formula; space group; method; result; expt.
CmMoO₄Cl; Pc; r2SCAN; "mean atomic basin volume of curium from Bader analysis 17.1 Å^3; mean Bader atomic volume of molybdenum 9.8 Å^3; mean Bader atomic volume of oxygen 13.6 Å^3; mean Bader atomic volume of chlorine 26.3 Å^3"; -
Ta2Rh2InSb; I-42d; r2SCAN; "elastic tensor component C11 267 GPa; elastic tensor component C12 133 GPa; elastic tensor component C13 134 GPa; elastic tensor component C33 265 GPa; elastic tensor component C44 77.1 GPa; elastic tensor component C66 77.8 GPa"; -
Sr2Ni4Sn3Ge; P-4m2; r2SCAN; D(E_F) with spin-orbit interaction 0.56 per eV per atom; -
Ba3Si2As4; C2/c; r2SCAN+rVV10; calculated min. direct gap 0.52 eV; -
Ag6 Ca5 In1; Immm; r2SCAN; "V_zz at the In nucleus 2.53 ×10²¹ V/m²; electric field gradient asymmetry η at the indium nucleus 0.49; magnitude of e²qQ/h at the In site 47.3 MHz; highest In NQR frequency 7.73 MHz"; -
F6 Mg1 Rb1 Rh1; Imma; r2SCAN shifted to the HSE06 gap; "direct optical absorption onset E_onset at 1 μm⁻¹ 3.97 eV; calculated onset–gap separation (E_onset − E_gap) 0.23 eV; direct optical absorption onset E_onset at 10 μm⁻¹ 4.37 eV; α_direct at λ = 589 nm 0.00 per μm; η_max of an ideal 0.5 μm thick solar cell (direct transitions only) 0.0 %"; -
TlSe-type TlInS₂; -; HSE06; "calculated min. direct gap 1.40 eV; calculated electronic band gap E_g with SOC included 1.18 eV; calculated E_g^dir (with SOC) 1.18 eV"; "TlInS2 (layered, C2/c): smallest direct gap = 2.58 eV (10 K, absorption and reflection spectroscopy); TlInS2 (monoclinic layered, C2/c): band gap = 2.23 eV (300 K, optical measurements)"
Co1 O6 Si2 Zn1; Pbca; r2SCAN+U; spacing between the uppermost valence band and the next one of like spin 0.00 eV; -